Computed values

With DFT-r2SCAN, we obtain for Sn4ZnSe5 (I4/mmm) (at 3 GPa) a volume change of -7.398 %. Calculations on cubic barium sulfide (Fm-3m, #225) (lattice fixed to that of PbS) with DFT-r2SCAN yield an average distance from each atom to its closest neighbor of 2.987 Å and a mean bond length between the Ba site and its 6 nearest neighbours of 2.987 Å. With DFT-PBEsol, we obtain for orthorhombic MgCo3Ni3Sn6 (Cmm2, #35) ((001) biaxial strain, ε = -0.8%) an a-axis lattice constant of 5.254 Å, a lattice constant b of 9.087 Å, a c lattice constant of 8.485 Å, a theoretical density of 8.932 g/cm³, an average distance from each atom to its closest neighbor of 2.630 Å and a shortest Ni nearest-neighbour distance of 2.591 Å. With DFT-PBEsol, we obtain for 24R-silicon carbide (R3m, #160) ((0001) biaxial strain, ε = -1.5%) a mean atomic volume of 10.1 Å3/atom. As measured, unstrained SiC (24-layer polytype, R3m) has a volume of 10.37 Å³/atom (diffraction). With DFT-PBE, we obtain for tetragonal MnNiZn2 (P4/mmm, #123) a mean atomic volume of 12.9 Å3/atom. Calculations on rhombohedral InAl3O6 (R3, #146) ((10-10) biaxial strain, ε = +1.5%) with PET-MAD-S 1.6+D3(BJ) (machine-learned potential) yield a mean atomic volume of 9.5 Å3/atom. Calculations on monoclinic indium monoselenide with MS2 yield a theoretical E_g (direct) of 1.547 eV. In the lab, InSe (layered) shows a smallest direct gap of 1.42 eV (optical). Calculations on trigonal CdMn3Te4 (P-3m1, #164) with r²SCAN+rVV10 (remark: not the ground state) yield a total magnetic moment per atom of 1.79 Bohr magnetons per atom. Calculations on orthorhombic Ga4PAs2Sb (Amm2, #38) with PBEsol+D3(BJ) yield a formation enthalpy of -0.20 eV/atom. Calculations on CdHgSTe (P3m1) (+0.5% uniaxial strain along [0001]) with Stillinger-Weber (force field) yield an E_strained − E_unstrained of 0.145 meV atom⁻¹ and a uniaxial stress (tension positive) of 0.329 GPa. With PW91+SOC, we obtain for WP (P-6m2) a density of states within about 0.2 eV of the Fermi energy of 0.384 states/eV per atom and a mean Fermi speed of 6.669 10⁵ m/s. With PW91, we obtain for an ultrathin sheet of bismuth telluride (biaxial strain ε_∥ = +2%) an electron affinity of 4.74 eV. With r²SCAN+D4, we obtain for an ultrathin sheet of antimony trisulfide (biaxial strain ε_∥ = +2%) an electron affinity of 4.79 eV. Calculations on orthorhombic CaFeOS (Cmcm, #63) with DFT-PBE (remark: doubtful) yield a lattice constant b of 12.08 Å. Calculations on tetragonal Ge2Si (I-4m2, #119) ((110) biaxial strain, ε = +1%) with DFT-r2SCAN yield an electron effective mass m* of 0.26 m_0. With MACE-MPA-0 (machine-learned potential), we obtain for hexagonal Ti2Nb3N5 (P-6m2, #187) ((0001) biaxial strain, ε = -0.8%) an E_strained − E_unstrained of 3.105 meV atom⁻¹ and a mean in-plane stress σ_∥ (positive = tensile) of -6.005 GPa. Calculations on InGaSe2Te (Cm) with optB88-vdW yield a mean atomic volume of 27.3 Å3/atom. With PET-OMat-S (machine-learned potential), we obtain for GaAlSb2 (P3m1) a mean atomic volume of 30.1 Å3/atom. Calculations on a sheet of W3MoS8 (+2% uniaxial strain in its plane, at right angles to a shortest lattice vector, other dimensions held) with HSE06@PBE yield an electron affinity of 3.69 eV. Calculations on TiSi (Cmmm) (-1.5% biaxial strain in the (001) plane) with DFT-PBE yield an a-axis lattice constant of 3.599 Å, a lattice constant b of 4.125 Å, a c lattice constant of 3.859 Å, a theoretical density of 4.403 g/cm³, an average distance from each atom to its closest neighbor of 2.638 Å and a shortest Si nearest-neighbour distance of 2.638 Å. Experimentally, unstrained TiSi (Pnma) has a density of 4.21 g/cm³ (X-ray). Calculations on orthorhombic WTiO4 (Cmmm, #65) with DFT-PBE yield a compression modulus of 231 GPa. With DFT-PBEsol, we obtain for rhombohedral PZT 50/50 (R3m, #160) a theoretical energy band gap of 2.60 eV. With SCAN, we obtain for tetragonal Cs2AuBiI6 (P4/mmm, #123) (remark: doubtful) a density of states within about 0.2 eV of the Fermi energy of 0.201 states/eV per atom. With DFT (LDA), we obtain for cubic MgMn (Pm-3m, #221) a density of states within about 0.4 eV of the Fermi energy of 1.325 states/eV per atom and a maximum atom-resolved spin moment of 3.181 μB.